Simulation summary

compound	space group	system	method	result	expt.
trigonal GeBi₃SbS₇	P3m1	-	rVV10	density ρ 5.674 g/cm^3; average distance from each atom to its closest neighbor 2.777 Å; length of lattice vector a 4.032 Å; lattice parameter c 21.73 Å; mean radius of the first coordination shell around the sulfur site 2.859 Å	-
tetragonal Co₃Pt₂Pd₃	P4mm	-	PBEsol	density ρ 13.88 g/cm^3; average distance from each atom to its closest neighbor 2.560 Å; length of lattice vector a 3.776 Å; lattice parameter c 7.437 Å; average distance from the Pd site to its 12 nearest neighbors 2.714 Å	-
AgLiTa2O6	Cmmm	-	PBE	density ρ 7.845 g/cm^3; average distance from each atom to its closest neighbor 2.095 Å; length of lattice vector a 7.789 Å; b-axis length 7.829 Å; lattice parameter c 3.976 Å; average distance from the Ag site to its 8 nearest neighbors 2.637 Å	-
LiIn3	Pm-3m	-	LDA	density ρ 6.773 g/cm^3; average distance from each atom to its closest neighbor 3.123 Å; length of lattice vector a 4.417 Å; average distance from the Li site to its 12 nearest neighbors 3.123 Å	-
Fe3Co3Ni2	Pmmm	-	PBEsol	density ρ 8.942 g/cm^3; average distance from each atom to its closest neighbor 2.451 Å; length of lattice vector a 3.441 Å; b-axis length 3.508 Å; lattice parameter c 7.104 Å; average distance from the Ni site to its 12 nearest neighbors 2.475 Å	-
CdSb4Te7	P-3m1	-	rVV10	density ρ 6.204 g/cm^3; average distance from each atom to its closest neighbor 3.078 Å; length of lattice vector a 4.412 Å; lattice parameter c 23.70 Å; average distance from the Cd site to its 6 nearest neighbors 3.069 Å	-
anti-Ruddlesden-Popper Ba₄Sb₂O	I4/mmm	-	PBEsol	density ρ 5.382 g/cm^3; average distance from each atom to its closest neighbor 3.000 Å; length of lattice vector a 5.251 Å; lattice parameter c 18.10 Å; mean radius of the first coordination shell around the barium site 2.778 Å	a = 5.116, c = 17.946 Å (diffraction)
orthorhombic Ag₂YTe₂F	Cmmm	-	PBEsol	density ρ 6.392 g/cm^3; average distance from each atom to its closest neighbor 2.688 Å; length of lattice vector a 7.834 Å; b-axis length 9.095 Å; lattice parameter c 4.221 Å; average distance from the Ag site to its 8 nearest neighbors 3.170 Å	-
C15 HfCo₂	-	uniaxial strain ε = +3% along [001]	PBE	density ρ 11.89 g/cm^3; average distance from each atom to its closest neighbor 2.557 Å; d_min(Hf–first shell) 2.842 Å; longest Hf–neighbour distance in the first coordination sphere 2.997 Å; mean transverse strain ε_trans -0.908 %	-
orthorhombic Ca₂HfO₄	Pbam	-	r²SCAN	density ρ 5.838 g/cm^3; average distance from each atom to its closest neighbor 2.159 Å; length of lattice vector a 5.719 Å; b-axis length 9.847 Å; lattice parameter c 3.260 Å; average distance from the Hf site to its 6 nearest neighbors 2.101 Å	-
orthorhombic ZnMgBr₂I₂	Pmm2	-	PBE+D3(BJ)	density ρ 4.189 g/cm^3; average distance from each atom to its closest neighbor 2.555 Å; length of lattice vector a 4.067 Å; b-axis length 4.098 Å; average distance from the Zn site to its 4 nearest neighbors 2.545 Å	-
orthorhombic tantala (Ta₂O₅)	Pmmn	-	LDA	density ρ 7.863 g/cm^3; average distance from each atom to its closest neighbor 1.911 Å; length of lattice vector a 3.794 Å; b-axis length 12.87 Å; lattice parameter c 3.822 Å; minimum pair distance r_min around Ta sites 1.881 Å	Ta2O5 (phase not stated): density = 8.2 g/cm³ (given as specific gravity)
monoclinic HfW₃Si₃Ge	Pm	-	PBE	density ρ 11.99 g/cm^3; average distance from each atom to its closest neighbor 2.538 Å; length of lattice vector a 4.892 Å; b-axis length 4.207 Å; lattice parameter c 5.971 Å; angle β between the conventional lattice vectors a and c 92.23 deg	-
hexagonal W₃NbS₈	P-6m2	-	PBE+D3(BJ)	density ρ 7.059 g/cm^3; average distance from each atom to its closest neighbor 2.421 Å; length of lattice vector a 3.188 Å; lattice parameter c 24.08 Å; average distance from the Nb site to its 6 nearest neighbors 2.442 Å	-
trigonal YCu₂InO₄	P-3m1	-	PBEsol	density ρ 5.681 g/cm^3; average distance from each atom to its closest neighbor 1.916 Å; length of lattice vector a 3.420 Å; lattice parameter c 11.39 Å; average distance from the Y site to its 6 nearest neighbors 2.242 Å	-
zincblende zinc telluride	-	+1.5% biaxial strain parallel to (110)	PBEsol	density ρ 5.631 g/cm^3; average distance from each atom to its closest neighbor 2.637 Å; d_min(Zn–first shell) 2.637 Å; longest Zn–neighbour distance in the first coordination sphere 2.652 Å; (110) out-of-plane strain -1.015 %	unstrained ZnTe (F-43m): density = 5.72 g/cm³
trigonal NbSnS₃Se	P3m1	-	PBE+D3(BJ)	density ρ 5.107 g/cm^3; average distance from each atom to its closest neighbor 2.543 Å; length of lattice vector a 3.533 Å; lattice parameter c 11.63 Å; average distance from the Nb site to its 6 nearest neighbors 2.560 Å	-
B2 TiRu	Pm-3m	-	PBEsol	density ρ 8.745 g/cm^3; average distance from each atom to its closest neighbor 2.639 Å; length of lattice vector a 3.047 Å; average distance from the Ti site to its 8 nearest neighbors 2.639 Å	a = 3.06 Å (CsCl type)
tetragonal Hf₂GeSiO₈	I-4m2	-	PBEsol	density ρ 7.175 g/cm^3; average distance from each atom to its closest neighbor 1.771 Å; length of lattice vector a 6.654 Å; lattice parameter c 6.124 Å; average distance from the Ge site to its 4 nearest neighbors 1.754 Å	-
cubic In₄SbP₃	P-43m	-	PBEsol	density ρ 5.092 g/cm^3; average distance from each atom to its closest neighbor 2.595 Å; length of lattice vector a 6.035 Å; average distance from the In site to its 4 nearest neighbors 2.615 Å	-
tetragonal yttrium dicarbide (YC₂)	I4/mmm	-	PBE	density ρ 5.565 g/cm^3; average distance from each atom to its closest neighbor 2.190 Å; length of lattice vector a 2.839 Å; lattice parameter c 8.363 Å; average distance from the C site to its 10 nearest neighbors 2.437 Å	YC2 (tetragonal, I4/mmm): density = 4.53 g/cm³
CuAl2-type Ta₂Ni	I4/mcm	-	r²SCAN	density ρ 15.03 g/cm^3; average distance from each atom to its closest neighbor 2.558 Å; length of lattice vector a 6.196 Å; lattice parameter c 4.841 Å; average distance from the Ta site to its 15 nearest neighbors 2.984 Å	a = 6.216, c = 4.872 Å (diffraction)
tetragonal In₂PAs	P-4m2	-	PBE	density ρ 4.969 g/cm^3; average distance from each atom to its closest neighbor 2.623 Å; length of lattice vector a 4.297 Å; lattice parameter c 12.15 Å; average distance from the In site to its 4 nearest neighbors 2.631 Å	-
TiSSe	P-3m1	-	PBE+D3(BJ)	density ρ 4.495 g/cm^3; average distance from each atom to its closest neighbor 2.493 Å; length of lattice vector a 3.380 Å; lattice parameter c 23.73 Å	-
hexagonal Zr₆BSn₂	P-62m	-	PBE	density ρ 7.014 g/cm^3; average distance from each atom to its closest neighbor 2.797 Å; length of lattice vector a 7.675 Å; lattice parameter c 3.693 Å; mean radius of the first coordination shell around the zirconium site 2.988 Å	-
orthorhombic ZnSnS₂	Imma	-	rev-vdW-DF2	density ρ 4.265 g/cm^3; average distance from each atom to its closest neighbor 2.496 Å; length of lattice vector a 6.873 Å; b-axis length 6.890 Å; lattice parameter c 8.163 Å; average distance from the S site to its 4 nearest neighbors 2.579 Å	-
tetragonal SnGeS₂	P4/mmm	-	PBEsol	density ρ 4.966 g/cm^3; average distance from each atom to its closest neighbor 2.774 Å; length of lattice vector a 3.924 Å; lattice parameter c 5.548 Å; average distance from the S site to its 6 nearest neighbors 2.774 Å	-
orthorhombic RuCo	Cmmm	-	PBE	density ρ 10.26 g/cm^3; average distance from each atom to its closest neighbor 2.548 Å; length of lattice vector a 2.732 Å; b-axis length 4.408 Å; lattice parameter c 4.301 Å; average distance from the Co site to its 14 nearest neighbors 2.739 Å	-
B1 indium(III) arsenide	-	-	PBEsol	density ρ 6.971 g/cm^3; average distance from each atom to its closest neighbor 2.827 Å; length of lattice vector a 5.654 Å; minimum pair distance r_min around In sites 2.827 Å	InAs (F-43m): density = 5.67 g/cm³
TeMoO6	P4/mmm	at 4.5 GPa	r²SCAN	density ρ 5.043 g/cm^3; average distance from each atom to its closest neighbor 1.872 Å; average distance from the Te site to its 6 nearest neighbors 1.872 Å	-
KHgAs	P63/mmc	-	PBEsol	density ρ 5.902 g/cm^3; average distance from each atom to its closest neighbor 2.947 Å; length of lattice vector a 4.530 Å; lattice parameter c 9.961 Å; average distance from the Hg site to its 3 nearest neighbors 2.615 Å	a = 4.506, c = 9.976 Å (diffraction)
SnHgS2	P-4m2	-	PBEsol	density ρ 5.467 g/cm^3; average distance from each atom to its closest neighbor 2.617 Å; length of lattice vector a 4.305 Å; lattice parameter c 6.283 Å; average distance from the Sn site to its 4 nearest neighbors 2.771 Å	-